First-principles data

SnTiS2Se2 (#8) by DFT (PBEsol) (remark: doubtful: the average over energy may be far from the value at the Fermi level itself, and can even change the other way) -> near-Fermi-level density of states (DOS, window half-width ≈ 0.4 eV) 0.304 states/eV per atom
Zn4AgAu3 (#166), neutral Au-site vacancy (14-fold site), 32 atoms/cell by hybrid DFT (HSE06) -> near-Fermi-level density of states (DOS, window half-width ≈ 0.4 eV) 0.219 states/eV per atom
In2ScS4 (#74), neutral S-site vacancy (next to 2 In and 2 Sc), 28 atoms/cell by hybrid DFT (HSE06) -> near-Fermi-level density of states (DOS, window half-width ≈ 0.4 eV) 0.255 states/eV per atom
RhCoNiAl3 (P3m1), In substituting for Al (next to 6 Al, 3 Co, 2 Ni and 3 Rh), 16.7% In by MS-B86bl -> near-Fermi-level density of states (DOS, window half-width ≈ 0.4 eV) 0.331 states/eV per atom, DOS spin polarization near EF 19.15 %, largest atomic spin magnetic moment 1.189 μ_B
PtRhYSi2 (#119), neutral interstitial Rh, 25 atoms/cell by DFT (PBEsol) -> near-Fermi-level density of states (DOS, window half-width ≈ 0.4 eV) 0.455 states/eV per atom
Rh3Ir2 (#2), neutral Rh-site vacancy (site 3 of 3), 30 atoms/cell by hybrid DFT (HSE06) -> near-Fermi-level density of states (DOS, window half-width ≈ 0.4 eV) 0.836 states/eV per atom
Ga4Pt6La (#187), Si at the Ga position (9-fold site), 1 in every 12 substituted by r2SCAN+SOC -> near-Fermi-level density of states (DOS, window half-width ≈ 0.4 eV) 0.395 states/eV per atom
Sn2Co (#140) by r2SCAN+rVV10 -> near-Fermi-level density of states (DOS, window half-width ≈ 0.4 eV) 0.474 states/eV per atom
Nb9Te16Se2 (#8), large pair separation by vdW-DF2 -> near-Fermi-level density of states (DOS, window half-width ≈ 0.4 eV) 0.485 states/eV per atom
CuAg2Au5 (#12), neutral Cu-site vacancy, 32 atoms/cell by DFT (r2SCAN) -> near-Fermi-level density of states (DOS, window half-width ≈ 0.4 eV) 0.268 states/eV per atom
hcp Ag (#194), substitutional Zr, 1 in every 36 substituted by DFT (PBEsol) -> near-Fermi-level density of states (DOS, window half-width ≈ 0.4 eV) 0.347 states/eV per atom
VTi (#129) by DFT (r2SCAN) -> near-Fermi-level density of states (DOS, window half-width ≈ 0.4 eV) 1.490 states/eV per atom
Hf4Ti3N7 (R3m) by HSE03 -> near-Fermi-level density of states (DOS, window half-width ≈ 0.4 eV) 0.320 states/eV per atom
Ga3BaSi (#107), neutral Ga-site vacancy (5-fold site), 45 atoms/cell by hybrid DFT (HSE06) -> near-Fermi-level density of states (DOS, window half-width ≈ 0.4 eV) 0.234 states/eV per atom
Ta2HfV2C5 (#160), Si at the C position (next to 3 Hf and 3 Ta), 1 in every 20 substituted by DFT (r2SCAN) -> near-Fermi-level density of states (DOS, window half-width ≈ 0.4 eV) 0.343 states/eV per atom
W5Ta7 (#65), neutral antisite Ta on the W sublattice (next to 8 Ta), 24 atoms/cell by DFT (r2SCAN) -> near-Fermi-level density of states (DOS, window half-width ≈ 0.4 eV) 0.841 states/eV per atom
Ni6TiSi4 (P-6m2) by hybrid DFT (HSE06) -> near-Fermi-level density of states (DOS, window half-width ≈ 0.4 eV) 0.355 states/eV per atom
InTe (Fm-3m), Pb substituting for In, 1 in 16 by DFT (PBEsol) -> near-Fermi-level density of states (DOS, window half-width ≈ 0.4 eV) 0.431 states/eV per atom
Cr3Si-type RhNb3, As at the Rh position, 1 in every 8 substituted by rev-vdW-DF2 -> near-Fermi-level density of states (DOS, window half-width ≈ 0.4 eV) 0.899 states/eV per atom
AlB2-type MnB2 by hybrid DFT (HSE06) (remark: not the ground state; doubtful: it relaxed to a cell whose proportions differ from the given one's by over 8%) -> near-Fermi-level density of states (DOS, window half-width ≈ 0.4 eV) 0.272 states/eV per atom, DOS spin polarization near EF 22.35 %, largest atomic spin magnetic moment 3.988 μ_B; vs measured: ordered moment = 2.6 μB (powder, for Mn, neutron diffraction)
Pt7Mn (#139), Mg at the Mn position, 1 in every 4 substituted by hybrid DFT (HSE06) -> near-Fermi-level density of states (DOS, window half-width ≈ 0.4 eV) 0.634 states/eV per atom, DOS spin polarization near EF -22.56 %, largest atomic spin magnetic moment 4.500 μ_B
Pt5Se9Te (P3m1), neutral Se-on-Pt antisite (site 3 of 5), 60-atom cell by HSE12 -> near-Fermi-level density of states (DOS, window half-width ≈ 0.4 eV) 0.139 states/eV per atom
AlGa4Co (#140) by DFT-LDA -> near-Fermi-level density of states (DOS, window half-width ≈ 0.4 eV) 0.393 states/eV per atom
CdNa6Ge2 (#12), neutral Cd-site vacancy, 36 atoms/cell by AM05 -> near-Fermi-level density of states (DOS, window half-width ≈ 0.4 eV) 0.346 states/eV per atom
La2Sr3BaO6 (#5) by DFT (r2SCAN) -> near-Fermi-level density of states (DOS, window half-width ≈ 0.4 eV) 0.268 states/eV per atom, energy of mixing ΔE_mix (reference states: Ba2LaO3 and Sr2LaO3, both in space group Immm) 5.976 meV/atom
W3NbS2Se6 (#44) by rVV10 -> near-Fermi-level density of states (DOS, window half-width ≈ 0.4 eV) 0.377 states/eV per atom
AlGa2N2P (#156), neutral Ga-site vacancy (next to 1 N), 24 atoms/cell by TPSS -> near-Fermi-level density of states (DOS, window half-width ≈ 0.4 eV) 0.142 states/eV per atom
Nb12MoAl3 (Pmmm), neutral Nb vacancy (site 1 of 5), 32-atom cell by hybrid DFT (HSE06) -> near-Fermi-level density of states (DOS, window half-width ≈ 0.4 eV) 0.808 states/eV per atom
PtRhSr6 (#163), neutral Pt-site vacancy, 32 atoms/cell by optB88-vdW -> near-Fermi-level density of states (DOS, window half-width ≈ 0.4 eV) 0.552 states/eV per atom
PdTi8Si2Sb4 (#5), neutral interstitial Si, 30 atoms/cell by r2SCAN+D3(BJ)-ATM -> near-Fermi-level density of states (DOS, window half-width ≈ 0.4 eV) 0.679 states/eV per atom
CaCrO3 (Pnma) by vdW-DF-C09 (remark: not the ground state) -> near-Fermi-level density of states (DOS, window half-width ≈ 0.4 eV) 0.529 states/eV per atom, DOS spin polarization near EF 93.21 %, largest atomic spin magnetic moment 1.850 μ_B; vs measured: ordered moment = 1.09 μB (orthorhombic perovskite, for Cr)
L12 SnNi3, Lu at the Sn position, 1 in every 8 substituted by r2SCAN+rVV10+SOC -> near-Fermi-level density of states (DOS, window half-width ≈ 0.4 eV) 0.797 states/eV per atom